DFT results

formula & symmetry & system & theory & remark & result & measured \\
\hline
Pd & Fm$\bar{3}$m & (111)-oriented surface, 4.6 Å thick layer & revPBE & - & work function Φ 4.92 eV & work function = 5.67 eV ((111) face, from a review of measurements) \\
CoFe & - & slab cut parallel to the (100) plane, ≈8 Å thick, Fe → Pt substitution at the outermost Fe sites & DFT (LDA) & - & magnetization M 1.85 μ_B/atom & - \\
NaInTe$_2$ & I4/mcm & (101)-oriented surface, 8.1 Å thick layer & PBEsol+D3(BJ) & - & ionization potential (IP) 4.83 eV & - \\
CaLa$_2$S$_4$ & I$\bar{4}$2d & S-site P (P$_{\mathrm{S}}$), substitution level 1/16 & DFT-PBEsol & doubtful & net μ$_{spin}$ per cell 0.111 μB; maximum atom-resolved spin moment 0.042 μB & - \\
ZrSnS$_4$ & P2/m & 2D sheet, thickness of 3 layers & B3LYP & - & theoretical bandgap energy 1.37 eV & - \\
GaAlN$_2$ & P3m1 & - & DFT-r2SCAN & doubtful: it includes the strain energy of another functional's geometry & formation energy -1.10 eV per atom & - \\
ScN & Fm-3m & neutral N interstitial, 32-atom cell & WC & doubtful & N(E) within ~0.4 eV of E$_F$ 0.141 states/eV per atom & - \\
MgAg & Pm$\bar{3}$m & - & MACE-MPA-0 (machine-learned potential) & - & formation energy -0.25 eV per atom & formation enthalpy = -9.2 kcal/mol (298 K) \\
In$_2$SeS & R3m & 2D sheet, thickness of 4 layers & rVV10 & - & average electron effective mass 0.16 m_0 & - \\
BiF4Na & R-3m & - & SevenNet-0 (machine-learned potential) & - & min. optical phonon freq. at Γ (imag. as negative) 66.21 1/cm & - \\
MgHfB$_4$ & Pmmm & Mg-site Ag (Ag$_{\mathrm{Mg}}$), substitution level 1/4 & DFT-r2SCAN & - & lattice parameter a 3.123 angstrom; lattice parameter b 3.507 angstrom; lattice parameter c 5.355 angstrom; average bond length at the dopant site (12 nearest neighbors) 2.558 angstrom; ΔV$_{atom}$/V$_{atom}$ 0.776 % & - \\
2H-AlP & - & (10$\bar{1}$0)-oriented surface, 6.7 Å thick layer & PBE0@PBE & - & ionization potential (IP) 6.60 eV & - \\
Cd4Mg3HgS4Se4 & P3m1 & - & DFT-PBE & - & average electron effective mass 0.14 m_0 & - \\
B2 NiAl & Pm-3m & (110) surface, 8.1 Å film & DFT-PBE & doubtful: it includes the strain energy of another functional's geometry & surface energy γ 1.54 J/m² & - \\
Al$_2$B$_3$As$_5$ & R3m & (11$\bar{2}$0)-oriented surface, 3.6 Å thick layer & PBE+D3(BJ) & doubtful: it includes the strain energy of another functional's geometry & surface energy γ 0.76 J/m² & - \\
Nb$_2$GeSe & Imm2 & - & PBE+SOC & - & Fermi-surface average of v$_F$ 2.775 10⁵ m/s & - \\
Co3NiCu & Imm2 & (010) surface, 5.3 Å film & DFT-PBE & - & magnetization M 1.21 μ_B/atom & - \\
zinc-blende CuCl & F$\bar{4}$3m & (110)-oriented surface, 7.5 Å thick layer & DFT-HSE06 & - & ionization potential (IP) 6.50 eV & - \\
Mg2SnGeO4 & Pm & - & DFT-PBE & - & V/N 15.6 A^3/atom & - \\
BN & P-6m2 & sheet, 5 layers & DFT-r2SCAN & - & CBM depth below vacuum 1.04 eV & BN (cubic, F-43m): electron affinity = -0.3 eV \\
TiAl$_4$ & Immm & (001)-oriented surface, 7.0 Å thick layer & CHGNet 0.3.0 (machine-learned potential) & - & surface energy γ 0.74 J/m² & - \\
Ga$_3$P$_3$H$_2$ & R3m & - & r²SCAN+rVV10 & - & theoretical bandgap energy 1.73 eV & - \\
Al$_2$SeS & R3m & 2D sheet, 1L & HSE06@PBE & doubtful & ionization potential (IP) 6.53 eV & - \\
FeB$_4$ & Pnnm & (001)-oriented surface, 6.0 Å thick layer & DFT-r2SCAN & doubtful & work function Φ 5.44 eV & - \\
Sn2WMoS8 & Pmm2 & Sb substituting for Sn (site 1 of 2), 1 in 4 & rVV10 & - & substitutional energy 0.36 eV & - \\
SnGeTe$_2$ & Cm & (010)-oriented surface, 8.6 Å thick layer & HSE03 & - & ionization potential (IP) 4.66 eV & - \\
PbSiGe$_2$ & Pmn2$_1$ & neutral Pb vacancy (V$_{\mathrm{Pb}}$), supercell of 32 atoms & DFT-PBE & - & N(E) within ~0.4 eV of E$_F$ 0.282 states/eV per atom & - \\
ZrS$_2$ & P2$_1$/c & (001)-oriented surface, 9.3 Å thick layer & DFT-PBEsol & - & average distance from each atom to its closest neighbor 2.449 angstrom; slab thickness d between the centres of the outermost atoms 8.711 angstrom; minimum atomic pair distance r$_{min}$ 2.354 angstrom & - \\
Si$_3$CGe$_2$ & Cm & neutral C-on-Ge antisite defect (C$_{\mathrm{Ge}}$), pure-element reservoirs, 30-atom supercell & DFT-PBE & - & ΔE$_f$ 0.97 eV & - \\
hexagonal close-packed Ni & - & (0001)-oriented surface, 12.1 Å thick layer & vdW-DF-C09 & - & N(E) within ~0.2 eV of E$_F$ 1.985 states/eV per atom; spin polarization near the Fermi level -82.80 %; maximum atom-resolved spin moment 0.661 μB & - \\
Mg$_3$ZnO$_4$ & Pmm2 & neutral O vacancy (V$_{\mathrm{O}}$) (site 1 of 4), in-plane biaxial strain of +0.75%, (010) orientation (parent hexagonal {0001}), 32-atom simulation cell & HSE06@PBE & - & theoretical largest spacing between adjacent energy levels near the Fermi level 2.553 eV; theoretical HOMO-LUMO gap 2.553 eV & - \\
MnSbSe$_3$ & - & 2D sheet & DFT-PBE & not the ground state & magnetization M 0.60 μ_B/atom & - \\